First-principles data

At the N12 level, monoclinic TlCu₃O₂ in P2 shows a cell volume per atom of 16 A^3/atom.
At the LDA level, trigonal SnSi₃ in P3m1 shows a calculated band gap E_g of 0.0 eV.
At the HSE level, HfSTe in P63mc (remark: doubtful: it includes the strain energy of another functional's geometry) shows a heat of formation of -1.3 eV per atom.
According to HSE, orthorhombic CoPdB₂ in Amm2 has a cell volume per atom of 9 A^3/atom.
At the HISS level, orthorhombic Ta₂NbN₃ in Amm2 shows a calculated band gap E_g of 0.0 eV.
At the GGA-PBEsol level, K3As in P63/mmc (remark: doubtful: the gap is so narrow that the bands may be crossed or inverted) shows a calculated band gap E_g of 0.1 eV.
According to LDA, rhombohedral BaMgAg₂ in R-3m has a calculated band gap E_g of 0.0 eV.
At the HSE level, orthorhombic Ti₂Si in Immm (on the lattice of Ti2Ga) shows a calculated band gap E_g of 0.0 eV.
At the r²SCAN level, Ti3Ag4 in I4/mmm shows a near-Fermi-level density of states (DOS, window half-width ≈ 0.2 eV) of 0.461 states/eV per atom, a spin polarisation near the Fermi level of -0.68 % and a maximum atom-resolved spin moment of 0.769 Bohr magnetons.
According to r2SCAN+D3(BJ), rhombohedral BiInSb₂Te₆ in R3m has a minimum optical phonon frequency ω_min at the Γ point (imaginary modes negative) of 15.99 cm^-1.
According to GGA-PBEsol, orthorhombic ScGe in Pnma has a ρ(300 K) of 21 μΩ-cm.
According to PET-MAD-S 1.6 (machine-learned potential), MgV4InN2 in P-6m2 has a Hill shear modulus of 62.33 GPa, a Young's modulus E in the Hill approximation of 159.7 GPa, a C11 of 189.2 GPa, a C12 of 61.41 GPa, a C13 of 94.71 GPa and a C33 of 229.4 GPa.
At the mBEEF level, bcc Ba (-1.5% biaxial strain in the (001) plane) shows a cell volume per atom of 66 A^3/atom. Experiment gives unstrained Ba (Im-3m) a volume of 63.44 Å³/atom (300 K, diffraction).
According to PET-OMat-S (machine-learned potential), cubic Hf₂RuPd in Fm-3m has a speed of sound (longitudinal, polycrystalline) of 4.090 km s⁻¹, a v_t (polycrystal) of 1.690 km s⁻¹ and a Debye temperature (elastic) of 218.5 K.
At the MACE-MPA-0 (machine-learned potential) level, D022 VAl₃ (remark: without LO-TO splitting) shows a highest phonon wavenumber at q = 0 (without LO–TO splitting) of 330 cm^-1.
According to TASK, rhombohedral MgB₂GeO₆ in R-3 has a hole effective mass (harmonic mean over directions) of 1.475 mₑ.
At the HSE level, rhombohedral Co₂NiAl₂ in R3m (remark: doubtful; without LO-TO splitting) shows a highest phonon wavenumber at q = 0 (without LO–TO splitting) of 343 cm^-1.
According to r2SCAN+D3(BJ), trigonal TiPt₂S₂Se₄ in P3m1 (-1.5% biaxial strain in the (0001) plane) has a minimum optical phonon frequency ω_min at the Γ point (imaginary modes negative) of 24.57 cm^-1.
At the GGA-PBEsol level, tetragonal HfCuGeSi in P4/nmm shows a near-Fermi-level density of states (DOS, window half-width ≈ 0.2 eV) of 0.401 states/eV per atom, a Hill shear modulus of 87.72 GPa, a Young's modulus E in the Hill approximation of 217.5 GPa, a C11 of 235.0 GPa, a C12 of 97.25 GPa and a C13 of 97.54 GPa.
At the GGA-PBEsol level, SrNbP2O8 in C2/m (remark: without LO-TO splitting) shows a highest phonon wavenumber at q = 0 (without LO–TO splitting) of 1171 cm^-1.
According to OFR2, cubic GdMnCo₄ in F-43m (remark: not the ground state) has a net magnetization of 2.7 μB per atom.
According to evGW@r2SCAN, tetragonal MgZnSi₂N₄ in I-4 has a calculated band gap E_g of 5.1 eV.
According to r2SCAN+rVV10, Mg6TiO8 in Fm-3m (+1.5% uniaxial strain along [001]) has a calculated band gap E_g of 4.1 eV.
At the GGA-PBEsol level, orthorhombic CaZnSSe in Pmm2 (remark: without LO-TO splitting) shows a highest phonon wavenumber at q = 0 (without LO–TO splitting) of 282 cm^-1.